formula & symmetry & experiment & method & result \\
\hline
lithium tungstate-IV & #15 & - & r2SCAN & highest Γ-point phonon frequency without LO–TO splitting 897 cm⁻¹; wavenumber of the most intense Raman band in the 700–1400 cm⁻¹ region 897 cm⁻¹; Raman scattering efficiency of the strongest peak in the 700–1400 cm⁻¹ range 361.6 10⁻⁹ per cm and steradian; total Raman dS/dΩ (non-LO modes, 700–1400 cm⁻¹) 406.1 10⁻⁹ per cm and steradian; area of the most intense Raman band in the 700–1400 cm⁻¹ range as a percentage of the full-spectrum area 33 % \\
NaCaScBr6 & #149 & - & r2SCAN+rVV10 & highest Γ-point phonon frequency without LO–TO splitting 258 cm⁻¹; wavenumber of the most intense Raman band in the 120–400 cm⁻¹ region 162 cm⁻¹; Raman scattering efficiency of the strongest peak in the 120–400 cm⁻¹ range 150.5 10⁻⁹ per cm and steradian; total Raman dS/dΩ (non-LO modes, 120–400 cm⁻¹) 275.4 10⁻⁹ per cm and steradian; contribution of the strongest Raman mode between 120 and 400 cm⁻¹ to the total peak area above 50 cm⁻¹ (without longitudinal optical modes) 41 % \\
double perovskite NaLa2TaO6 & - & - & r2SCAN & highest Γ-point phonon frequency without LO–TO splitting 737 cm⁻¹; wavenumber of the most intense Raman band in the 700–1400 cm⁻¹ region 733 cm⁻¹; Raman scattering efficiency of the strongest peak in the 700–1400 cm⁻¹ range 62.3 10⁻⁹ per cm and steradian; total Raman dS/dΩ (non-LO modes, 700–1400 cm⁻¹) 64.3 10⁻⁹ per cm and steradian; area of the most intense Raman band in the 700–1400 cm⁻¹ range as a percentage of the full-spectrum area 9 % \\
Li3IrAl2 & #123 & - & r2SCAN & highest Γ-point phonon frequency without LO–TO splitting 383 cm⁻¹; lowest optic-mode frequency ω_opt,min 130 cm⁻¹; phonon ω_rms 239 cm⁻¹ \\
BiAlCl6 & #14 & - & r2SCAN+rVV10 & highest Γ-point phonon frequency without LO–TO splitting 533 cm⁻¹; wavenumber of the most intense Raman band in the 120–400 cm⁻¹ region 331 cm⁻¹; Raman scattering efficiency of the strongest peak in the 120–400 cm⁻¹ range 234.7 10⁻⁹ per cm and steradian; total Raman dS/dΩ (non-LO modes, 120–400 cm⁻¹) 510.8 10⁻⁹ per cm and steradian; area of the most intense Raman band in the 120–400 cm⁻¹ range as a percentage of the full-spectrum area 27 % \\
B20 nickel monosilicide & - & NiSi (Pnma): highest zone-centre phonon 398 cm⁻¹ (film, Raman scattering at room temperature) & r2SCAN & highest Γ-point phonon frequency without LO–TO splitting 389 cm⁻¹; lowest optic-mode frequency ω_opt,min 122 cm⁻¹; phonon ω_rms 250 cm⁻¹ \\
CsRbMoO4 & #164 & - & r2SCAN & highest Γ-point phonon frequency without LO–TO splitting 920 cm⁻¹; frequency of the most intense IR-active mode 822 cm⁻¹; fraction of the total IR intensity in the strongest line 53 %; IR intensity of the strongest mode 1505 km/mol per formula unit; volume-normalized sum of all IR mode intensities 18.50 km/mol per Å³ \\
AlSeCl & #11 & - & r2SCAN+rVV10 & highest Γ-point phonon frequency without LO–TO splitting 580 cm⁻¹; wavenumber of the most intense Raman band in the 120–400 cm⁻¹ region 237 cm⁻¹; Raman scattering efficiency of the strongest peak in the 120–400 cm⁻¹ range 653.2 10⁻⁹ per cm and steradian; total Raman dS/dΩ (non-LO modes, 120–400 cm⁻¹) 878.2 10⁻⁹ per cm and steradian; area of the most intense Raman band in the 120–400 cm⁻¹ range as a percentage of the full-spectrum area 60 % \\